Calculated properties

Crystal  Symmetry  System  experiment  Functional  Result
rock-salt LiCl  Fm-3m  -  shear modulus 19.23 GPa (rock salt, 295 K, Hill average of measured single-crystal constants, ultrasonic pulse), Young's modulus 47.97 GPa (NaCl structure, polycrystal, 298 K, Voigt-Reuss-Hill average of single-crystal constants, from single-crystal elastic constants), Poisson's ratio 0.217 (rock salt, 300 K, Hill average of measured single-crystal constants, ultrasonic pulse), C11 49.4 GPa (300 K), C12 23.1 GPa (single crystal, 295 K)  vdW-DF3-opt2  isotropic shear modulus 24.5 GPa; isotropic Young's modulus 59.9 GPa; polycrystalline Poisson's ratio ν 0.221; single-crystal elastic constant C11 64.4 GPa; single-crystal elastic constant C12 21.4 GPa; single-crystal elastic constant C13 21.4 GPa
Ce3Ga3Ge2O10S3  P-62c, no. 190  -  -  GGA-PBE  E_f -2.08 eV per atom
Ga4S7Sn  Pc, no. 7  r2SCAN-optimized structure  band gap 3.1 eV (monoclinic)  CAM-B3LYP  calculated E_g^dir 6.17 eV
Heusler Ni2SnV  -  -  -  vdW-DF2  E_f 0.04 eV per atom
I6TeTl2  P21/c, no. 14  -  volume 40.12 Å³/atom (diffraction)  vdW-DF-cx  volume 39.1 Å³/atom
skutterudite CeOs4P12  -  -  -  vdW-DF2  spin contribution to the Ce magnetic moment 0.10 μB
monoclinic GaSe2Tl  C2/c, no. 15  -  band gap 1.95 eV (monoclinic, indirect)  r²SCANh  calculated bandgap 2.18 eV
BaAl4Se7  Pc  -  -  RPBE  E_f -1.07 eV per atom